compound	symmetry	theory	remark	volume per atom [Å3/atom]	experiment
half-Heusler SnPdHf	-	RPBE	-	22.0	volume 20.83 Å³/atom (diffraction)
3R-InAgO2	-	r2SCAN+rVV10	-	14.6	volume 14.63 Å³/atom (diffraction)
almandine garnet Al2Fe3Si3O12	-	rev-vdW-DF2	-	9.6	volume 9.57 Å³/atom (293 K, diffraction)
C15 Pt2Tm	-	HSE06 hybrid DFT	-	18.2	volume 17.97 Å³/atom (diffraction)
grossite (Al4CaO7)	-	vdW-DF2	-	13.1	volume 12.43 Å³/atom (diffraction)
Ga3Rh	P42/mnm	rVV10	-	18.5	Ga3Rh (Cmc21): volume 15.56 Å³/atom (diffraction)
face-centered cubic Al	-	vdW-DF-cx	-	16.4	volume 16.41 Å³/atom (diffraction)
NaLiHSiB3O8	P21/c	r2SCAN+D3	-	9.7	volume 9.90 Å³/atom (298 K, diffraction)
Nb2MnO6	Pbcn	PBE+D3	D3 may have made this false	11.7	volume 11.73 Å³/atom (diffraction)
B2S3-I	-	r2SCAN0	-	21.2	volume 20.04 Å³/atom (diffraction)
Na7Co2O6	C2/c	vdW-DF3-opt2	-	14.1	volume 14.47 Å³/atom (diffraction)
B20 PtAl	P213	revPBE+D3	-	14.1	-
cubic EuF2	-	DFT-LDA	-	15.1	volume 16.23 Å³/atom (diffraction)
kagome Sn2Fe3	-	BEEF-vdW	-	16.6	-
Cd6Yb	I23	DFT (PBEsol)	-	21.8	volume 22.76 Å³/atom (diffraction)
NiLuC2	Amm2	r2SCANh	-	11.4	-
C15 Rh2Ho	-	revTPSS	-	17.1	volume 17.06 Å³/atom (diffraction)
NiLaC2	Amm2	r2SCAN meta-GGA	-	13.9	-
B2 IrY	-	LAK	-	21.0	volume 19.65 Å³/atom (diffraction)
α-GeSe	-	rVV10	-	25.0	volume 22.57 Å³/atom (diffraction)
IrAs3	Im-3	vdW-DF3-opt2	-	19.5	volume 18.97 Å³/atom (diffraction)
crednerite MnCuO2	-	PBEsol, at 300 K with vibrations, on the crystal relaxed again in that	-	11.3	volume 11.38 Å³/atom (diffraction)
CeB6	Pm-3m	DFT (PBEsol)	-	9.8	volume 10.14 Å³/atom (298 K, diffraction)
cubic SiB6	-	vdW-DF-cx	-	10.1	volume 10.06 Å³/atom (diffraction)